Simulation summary

MACE-MPA-0 (machine-learned potential) run on BaSr2Tl3Sn3H3 [R3] (remark: without LO-TO splitting) finished: highest zone-center phonon = 773 cm-1
DFT (PBEsol) run on ZnCd2STe2 [I-4m2, No. 119] (remark: without LO-TO splitting) finished: highest zone-center phonon = 245 cm-1
rVV10 run on δ-GaSe [P63mc] (remark: without LO-TO splitting) finished: highest zone-center phonon = 288 cm-1 [observed: GaSe (ε, P-6m2): highest zone-centre phonon = 308 cm⁻¹ (298 K, A1' mode, Raman)]
HSE06 hybrid DFT run on galena (PbS), -0.5% strain applied along the [110] axis (remark: without LO-TO splitting) finished: highest zone-center phonon = 45 cm-1 [observed: unstrained PbS (Fm-3m): highest zone-centre phonon = 65.04 cm⁻¹ (300 K, zone-centre TO phonon)]
r2SCAN meta-GGA run on ordered K0.5Li0.5CuBr2 [I222, No. 23] (remark: without LO-TO splitting) finished: highest zone-center phonon = 303 cm-1
MEAM (force field) run on D022 VNi3, +2.25% [100]/[001] shear strain (remark: without LO-TO splitting) finished: highest zone-center phonon = 427 cm-1
DFT (PBEsol) run on BaPtP2 [P2/m, No. 10] (remark: without LO-TO splitting) finished: highest zone-center phonon = 388 cm-1
SevenNet-l3i5+D3(BJ) (machine-learned potential) run on Sr2CdO3 [I4/mmm, No. 139] (remark: without LO-TO splitting) finished: highest zone-center phonon = 448 cm-1
r2SCAN meta-GGA run on TiRuCoGa [F-43m, No. 216] (remark: without LO-TO splitting) finished: highest zone-center phonon = 265 cm-1
HSE06 hybrid DFT run on K2Mg2Si2O7 [P-31m], at 3 GPa (remark: without LO-TO splitting) finished: highest zone-center phonon = 960 cm-1
DFT (PBEsol) run on K2Cd2OSe2 [C2/m, No. 12] (remark: without LO-TO splitting) finished: highest zone-center phonon = 566 cm-1
HSE06 hybrid DFT run on YAu [Cmcm, No. 63] (remark: without LO-TO splitting) finished: highest zone-center phonon = 153 cm-1
rVV10 run on ordered Hf0.2Ti0.8S2 [C2/m, No. 12], biaxially strained by +1.6% in the (001) plane, cell otherwise fixed (remark: without LO-TO splitting) finished: highest zone-center phonon = 342 cm-1
BEEF-vdW run on BaTaN2 [R-3m, No. 166] (remark: without LO-TO splitting) finished: highest zone-center phonon = 532 cm-1
rVV10 run on LuScSe2BrCl [Pmm2] (remark: without LO-TO splitting) finished: highest zone-center phonon = 279 cm-1
DFT (PBEsol) run on Zr2AuCd [P4mm, No. 99] (remark: without LO-TO splitting) finished: highest zone-center phonon = 209 cm-1
HSE06 hybrid DFT run on V2Pd [P4/nmm, No. 129], 2 GPa (remark: doubtful: the k-mesh, or the interpolation on it, may be too coarse; without LO-TO splitting) finished: highest zone-center phonon = 357 cm-1
HSE06 hybrid DFT run on Y2In [P6_3/mmc, No. 194] (remark: without LO-TO splitting) finished: highest zone-center phonon = 170 cm-1
PET-OMat-S (machine-learned potential) run on V2CSb [P6_3/mmc, No. 194] (remark: without LO-TO splitting) finished: highest zone-center phonon = 622 cm-1
r2SCAN meta-GGA run on ordered Cd0.4Hg0.2Zn0.4Te [R3m, No. 160] (remark: without LO-TO splitting) finished: highest zone-center phonon = 186 cm-1
HSE06+D3 run on AsF3 [Cmcm] (remark: without LO-TO splitting) finished: highest zone-center phonon = 685 cm-1
PET-OMAD-S (machine-learned potential) run on Pt3In2S2 [R-3m] (remark: without LO-TO splitting) finished: highest zone-center phonon = 375 cm-1
HSE06 hybrid DFT run on KIrSe2 [R-3m, No. 166] (remark: without LO-TO splitting) finished: highest zone-center phonon = 228 cm-1
MACE-MPA-0 (machine-learned potential) run on Ag3PdNi [P2/m, No. 10] (remark: without LO-TO splitting) finished: highest zone-center phonon = 199 cm-1